Calculated properties

PBEsol+SOC predicts that YHfIrZn (F-43m) has a volume of 18.7 Å³ per atom.
As measured, Ba2BiTaO6 (R-3) has a band gap of 3.2 eV (film, 40 nm, optical absorption). HSEsol predicts that monoclinic Ba2BiTaO6 (+1% uniaxial strain along [001]) has a computed electronic band gap of 3.41 eV.
HSE06 hybrid DFT predicts that Cs3Au2Br (P4/mmm) has a computed E_g^dir of 2.595 eV.
DFT (PBEsol) gives CaPd2Zn2 (Fmmm) a unit-cell parameter c of 11.35 Å, a calculated density of 6.983 g/cm³, a mean distance to the closest neighbouring atom of 2.643 Å and an average distance from Ca to its 16 nearest neighbors of 3.298 Å.
DFT (PBEsol) predicts that CaAl2Ge2O8 (P-3) has a m_e* of 0.44 m_e.
DFT (PBEsol) predicts that La2Ag2O5 (C2/m) (-3% biaxial strain in the (100) plane) has a volume of 14.3 Å³ per atom.
MACE-MPA-0 (machine-learned potential) gives Mg2IrCuN2 (Pmmm) a lowest zone-centre optic mode frequency (negative when imaginary) of -51.22 1/cm.
r2SCAN meta-GGA predicts that CdPt5As (P4/mmm) (on the lattice of CdPt5P) has a mean distance to the closest neighbouring atom of 2.568 Å and an average distance from the As site to its 8 nearest neighbors of 2.483 Å.
DFT (PBEsol) predicts that Gd2AsN (P4/mmm) has a ΔH_f of -1.21 eV atom⁻¹.
HSE06 hybrid DFT predicts that Cd2HgSTe2 (Cm) has a computed electronic band gap of 0.88 eV.
N12 gives K2ZnSiTe4 (I-42m) a ΔH_f of -0.54 eV atom⁻¹.
When unstrained BaO2 (I4/mmm) is measured, the refractive index is 1.85 (at 589 nm, greatest principal value). DFT (PBEsol) predicts that tetragonal BaO2 (I4/mmm) (+1.2% shear strain between [001] and [110]) has a lowest zone-centre optic mode frequency (negative when imaginary) of 161.4 1/cm, a mean electronic dielectric constant ε_∞ of 3.675 and a static refractive index n(0) averaged over directions of 1.917.
r2SCAN meta-GGA predicts that LiCuInAlTe2S2 (P1) has a computed electronic band gap of 1.56 eV.
DFT (PBEsol) predicts that AuCu (I4_1/amd) has a DOS within ~0.2 eV of E_F of 0.286 states/eV per atom, a mean magnitude of the group velocity on the Fermi surface of 11.17 10⁵ m/s, an intraband plasma frequency ω_p (isotropic average) of 8.045 eV, an ω_p (basal plane) of 7.737 eV, a Drude plasma energy ħω_p along the c axis of 8.628 eV and an orientationally averaged ρλ figure of merit of 8.514 10⁻¹⁶ Ω m².
SevenNet-0+D3(BJ) (machine-learned potential) predicts that Pb4O2F2IBr (Cmm2) has an isotropic shear modulus μ (Hill approximation) of 14.99 GPa, a Young's modulus E in the Hill approximation of 38.90 GPa, a maximum zone-centre phonon frequency ω_max of the modelled cell of 413.1 1/cm, an E_mix (ref. Pb2OFI and Pb2OFBr, both Cmme) of 3.249 meV/atom, a Hill-averaged Poisson ratio of 0.297 and an aggregate compressional wave velocity V_P of 2.533 km s⁻¹.
r2SCAN meta-GGA gives Ta5W4 (P-3m1) an electron-phonon resistivity at 300 K of 10.1 μΩ-cm.
DD-r2SCANH gives LiYSSe (R3m) a computed E_g^dir of 4.318 eV.
r2SCAN meta-GGA gives BaCo2C2 (I4/mmm) a DOS within ~0.2 eV of E_F of 0.287 states/eV per atom.
DD-PBE0 predicts that AgNa2BiBr6 (R3) has a computed E_g^dir of 4.442 eV.
DFT (PBEsol) predicts that Cs2KBr3 (P-3m1) has a lowest zone-centre optic mode frequency (negative when imaginary) of 38.75 1/cm, a mean electronic dielectric constant ε_∞ of 2.661, a static refractive index n(0) averaged over directions of 1.631 and a birefringence Δn (n_e − n_o) of 0.008.
MACE-MPA-0 (machine-learned potential) predicts that Ta4W (R-3m) (-3% uniaxial strain along [11-20]) (remark: without LO-TO splitting) has a maximum zone-center phonon frequency (no LO-TO splitting) of 160 1/cm.
TM predicts that MgYScPt2 (I-4m2) (+1.5% biaxial strain in the (001) plane) has a DOS within ~0.2 eV of E_F of 0.726 states/eV per atom, an energy relative to the unstrained structure of 3.382 meV/atom and an average in-plane stress (σ_xx + σ_yy)/2 (tensile > 0) of 1.789 GPa.
r2SCAN meta-GGA gives C11b Ti2Pd (-0.75% biaxial strain in the (110) plane) (remark: without LO-TO splitting) a maximum zone-center phonon frequency (no LO-TO splitting) of 323 1/cm.
DFT (PBEsol) gives KLiPtF6 (P312) a lowest zone-centre optic mode frequency (negative when imaginary) of 85.97 1/cm, a mean electronic dielectric constant ε_∞ of 2.206, a static refractive index n(0) averaged over directions of 1.485 and a birefringence Δn (n_e − n_o) of -0.061.